Simulation summary

| crystal | space group | case | theory | calculated least direct gap [eV] | observed |
|---|---|---|---|---|---|
| trigonal ZrSeS | P3m1 | - | vdW-DF2 | 1.26 | - |
| hexagonal In₂BP₃O₁₂ | P6₃/m | geometry optimized with r2SCAN | PBE0 | 6.82 | - |
| hexagonal Cs₃As (caesium arsenide) | P6₃cm | at the r2SCAN+rVV10 geometry | DD-RSH-CAM with spin-orbit coupling | 0.96 | - |
| tetragonal silver thiogallate | - | geometry optimized with r2SCAN | DD-r²SCANH with spin-orbit coupling | 2.61 | band gap 2.7 eV (77 K, photoluminescence excitation) |
| orthorhombic LiFePO₄ (LFP) | Pnma | based on the r²SCAN + U crystal structure | r²SCANh | 3.06 | - |
| orthorhombic Ba₅In₄Te₄S₇ | Imm2 | - | r²SCANh | 2.20 | band gap 2.13 eV (optical absorption edge) |
| CsBi3Se5 | Pnma | - | HSE06+D3 | 1.59 | - |
| orthorhombic Cs₂MgSn₃Se₈ | P2₁2₁2₁ | at the r2SCAN+rVV10 geometry | G0W0@r²SCAN, plus r²SCAN's shift by spin-orbit coupling | 2.62 | band gap 1.92 eV (orthorhombic) |